Calculated properties

C20H13Br2Sb (P-1)
functional: rVV10
remark: doubtful: it relaxed to a cell whose proportions differ from the given one's by over 8%
heat of formation: 0.0 eV atom⁻¹

Hf4Mn (I4/m)
functional: GGA-PBEsol
mean density of states in a window of roughly ±0.2 eV centred on EF: 0.948 states/eV per atom
Voigt–Reuss–Hill shear modulus: 47.54 GPa
isotropic Young's modulus in the Voigt–Reuss–Hill (VRH) scheme: 126.1 GPa
elastic tensor component C11: 177.6 GPa
elastic tensor component C12: 94.63 GPa
elastic tensor component C13: 76.03 GPa

Ta3Nb (Cmcm)
functional: r2SCAN meta-GGA
heat of formation: 0.0 eV atom⁻¹

GeCO4 (I-4)
functional: optPBE-vdW
conduction-band effective mass: 0.64 m0

Rb2AgP (Cmcm)
functional: revPBE0
theoretical band gap Eg: 2.5 eV

Ni6Al5Si (Cmmm)
functional: r²SCAN+rVV10
volume per atom: 11 Å³/atom

NaC9H7O7 (P-1), -0.5% uniaxial strain along [001]
functional: r2SCAN meta-GGA
volume per atom: 10 Å³/atom
experiment: unstrained NaC9H7O7 (P-1): volume 10.08 Å³/atom (296 K, diffraction)

CsScS2 (R-3m)
functional: DFT-LDA
remark: doubtful: it includes the strain energy of another functional's geometry
heat of formation: -1.9 eV atom⁻¹

C9H7P3 (P-1)
functional: rVV10
hole effective mass (harmonic mean over directions): 1.842 m0

RuZn7 (Fm-3m), -2% uniaxial strain along [001]
functional: r2SCAN meta-GGA
remark: doubtful
ΔE vs. the undeformed cell: 1.982 meV atom⁻¹

BaO6Br2 (C2/c)
functional: HSE06 hybrid DFT
remark: doubtful
conduction-band effective mass: 1.23 m0

BaBi2HfO6 (R3)
functional: MACE-MPA-0+D3(BJ) (machine-learned potential)
elastic tensor component C44: 29.36 GPa
VRH Poisson's ratio: 0.441
polycrystalline longitudinal sound velocity: 3.825 km/s
aggregate shear-wave velocity VS: 1.244 km/s
elastic Debye temperature θD: 165.7 K